{"compound": "CLu2N2O2", "space_group": "P-3m1", "method": "PBEsol", "low-frequency dielectric constant": 11.6}
{"compound": "Ca6Se8Zr", "space_group": "Fm-3m", "system": "(111) in-plane biaxial strain of -2.4%", "method": "r2SCAN", "low-frequency dielectric constant": 12.0}
{"compound": "Al2B3N5", "space_group": "I-4m2", "system": "at 2 GPa", "method": "r2SCAN+D4", "low-frequency dielectric constant": 9.1}
{"compound": "Cs2H4Mg", "space_group": "I4/mmm", "system": "(100) in-plane biaxial strain of -2.4%", "method": "r2SCAN", "low-frequency dielectric constant": 9.6}
{"compound": "CuLi5O2Te", "space_group": "P4/mmm", "method": "PBEsol", "low-frequency dielectric constant": 11.2}
{"compound": "In2MgS3Se", "space_group": "P1", "system": "+3.6% strain along the [100] axis, no transverse cell relaxation", "method": "r2SCAN", "low-frequency dielectric constant": 8.2}
{"compound": "LuSc2F9", "space_group": "R-3", "method": "PBEsol", "low-frequency dielectric constant": 35.1}
{"compound": "Br3Fr2I2K3", "space_group": "C2/m", "method": "PBEsol", "low-frequency dielectric constant": 6.4}
{"compound": "ordered LiIn0.5Ga0.5Se2", "space_group": "I-4", "system": "pressure: 8 GPa", "method": "PBEsol", "low-frequency dielectric constant": 9.0}
{"compound": "CuOSeY", "space_group": "P4/nmm", "method": "N12", "low-frequency dielectric constant": 19.8}
{"compound": "Br4Cs2I2Th", "space_group": "C2/m", "method": "r2SCAN+D4", "low-frequency dielectric constant": 7.4}
{"compound": "BrClHNa", "space_group": "Cm", "system": "(100) in-plane biaxial strain of -0.75%", "method": "r2SCAN+D3(BJ)", "low-frequency dielectric constant": 7.2}
{"compound": "AsMgNaO4", "space_group": "I-4", "system": "pressure: 20 GPa", "method": "r2SCAN+D3(BJ)-ATM", "low-frequency dielectric constant": 5.2}
{"compound": "CdF6Si", "space_group": "Fm-3m", "system": "pressure: 16 GPa", "method": "PBEsol", "low-frequency dielectric constant": 4.2}
{"compound": "sodium azide (NaN3)", "space_group": "I4/mcm", "method": "r2SCAN", "low-frequency dielectric constant": 7.1, "lab value": "NaN3 (R-3m): static permittivity 6.4"}
{"compound": "F6Fr3Sc", "space_group": "I4/m", "method": "r2SCAN", "low-frequency dielectric constant": 9.2}
{"compound": "orthorhombic lanthanum yttrium oxide", "space_group": "Pnma", "system": "pressure: 9 GPa", "method": "r2SCAN+D3(BJ)-ATM", "low-frequency dielectric constant": 30.7, "lab value": "LaYO3 (Pnma): static permittivity 29 (film, La2O3 and Y2O3 combined 1:1)"}
{"compound": "Mg2SSe4TeZn4", "space_group": "P1", "method": "PBEsol", "low-frequency dielectric constant": 9.4}
{"compound": "BaCuSe3Y", "space_group": "Cmcm", "method": "r2SCAN", "low-frequency dielectric constant": 14.8}
{"compound": "CdMg3S4", "space_group": "R-3m", "method": "PBEsol", "low-frequency dielectric constant": 18.0}
{"compound": "Ca2Pb3SnTe6", "space_group": "C2", "method": "PBEsol", "remark": "doubtful: it relaxed to a cell whose proportions differ from the given one's by over 8%", "low-frequency dielectric constant": 65.4}
{"compound": "CaO6Sb2Ti", "space_group": "R3", "method": "r2SCAN", "low-frequency dielectric constant": 13.3}
{"compound": "Ca2CdH6", "space_group": "Fm-3m", "method": "r2SCAN", "remark": "doubtful", "low-frequency dielectric constant": 155.6}
{"compound": "AlF6LiRb2", "space_group": "Fm-3m", "method": "N12", "low-frequency dielectric constant": 12.6}
{"compound": "Cl6KLiPd", "space_group": "P312", "method": "r2SCAN+D3(BJ)", "low-frequency dielectric constant": 5.7}
{"compound": "In6O12W", "space_group": "R-3", "system": "(0001) in-plane biaxial strain of -3%", "method": "r2SCAN", "low-frequency dielectric constant": 29.5}
{"compound": "BN4PSi", "space_group": "R3", "system": "+4.5% equibiaxial strain in (10-10), other strain components zero", "method": "r2SCAN+D4", "low-frequency dielectric constant": 6.7}
{"compound": "ordered Sc0.5In0.25Al0.25N", "space_group": "P3m1", "method": "PBEsol", "low-frequency dielectric constant": 12.8}
{"compound": "LuInO3", "space_group": "P21/m", "system": "on the lattice of LuYO3", "method": "PBEsol", "low-frequency dielectric constant": 12.9}
{"compound": "rutile germanium oxide", "space_group": "P4_2/mnm", "system": "+2% strain along the [110] axis, no transverse cell relaxation", "method": "r2SCAN+D3(BJ)", "low-frequency dielectric constant": 13.8, "lab value": "unstrained GeO2 (P42/mnm): static permittivity 14.5 (single crystal, in the basal plane, infrared reflectance)"}
{"compound": "Na2HgSe2", "space_group": "I4/mmm", "method": "r2SCAN+D3(BJ)", "low-frequency dielectric constant": 6.9}
{"compound": "zinc-blende BP", "space_group": "F-43m", "system": "-1% uniaxial strain along [110]", "method": "r2SCAN+D3(BJ)-ATM", "low-frequency dielectric constant": 8.8, "lab value": "unstrained BP (zincblende, F-43m): static permittivity 11 (300 K)"}